Q: What does PET-OMAD-S (machine-learned potential) give for Na2TiMoO6 (R3) (+1.5% biaxial strain in the (0001) plane)?
A: The volume is 11.5 Å3/atom.

Measurements on MgAl2O4 (Fd-3m) find a volume of 9.42 Å³/atom (diffraction).
Q: What does SevenNet-l3i5 (machine-learned potential) give for magnesium aluminum oxide (MgAl2O4) (I4/mmm, tetragonal)?
A: The volume is 10.0 Å3/atom.

Q: What does vdW-DF2 give for CdPdMn2Sb2 (Pm, monoclinic) (remark: doubtful: the cells may differ in a second way, such as a distortion that only some of them made, so their differences needn't come from the stated change)?
A: The volume is 23.9 Å3/atom.

Task: estimate the CHGNet 0.3.0 (machine-learned potential) result for MnNaSb (P4/nmm, tetragonal) (+2% strain applied along the [110] axis).
Answer: volume 24.4 Å3/atom

As measured, NbCuO3 (C2/m) has a volume of 13.54 Å³/atom (diffraction).
Q: What does r²SCAN give for NbCuO3 (Cc, monoclinic)?
A: The volume is 11.0 Å3/atom.

Experiment gives TaCl4 (C2/m) a volume of 24.57 Å³/atom (diffraction).
Task: estimate the GGA-PBEsol result for tantalum(IV) chloride (TaCl4) (P4/mcc, tetragonal).
Answer: volume 30.8 Å3/atom

In the lab, GeSe (Pnma) shows a volume of 22.91 Å³/atom (diffraction).
Task: estimate the PET-OMat-S (machine-learned potential) result for rock-salt germanium monoselenide.
Answer: volume 22.8 Å3/atom

As measured, PbF2 (Fm-3m) at ambient pressure has a volume of 17.46 Å³/atom (diffraction).
Q: What does GGA-PBEsol give for PbF2 (Fm-3m) (at 2.5 GPa)?
A: The volume is 16.6 Å3/atom.

Experiment gives Fe3Si (Fm-3m) a volume of 11.24 Å³/atom (diffraction).
Task: estimate the TPSS result for triiron silicide (Fe3Si) (Fm-3m, cubic).
Answer: volume 10.7 Å3/atom

In experiments on unstrained H4FeO2Cl2 (C2/m), the volume is 12.57 Å³/atom (diffraction).
Task: estimate the GGA-PBEsol result for rokühnite (H4FeO2Cl2) ((010) in-plane biaxial strain of +1%).
Answer: volume 12.0 Å3/atom

Q: What does AM05 give for Hf5TiN6 (P4/mmm) (+2% uniaxial strain along [100])?
A: The volume is 11.2 Å3/atom.

In the lab, InNi2 (P63/mmc) at ambient pressure shows a volume of 12.97 Å³/atom (diffraction).
Task: estimate the GGA-PBEsol result for B82 InNi2 (P = 6 GPa).
Answer: volume 13.0 Å3/atom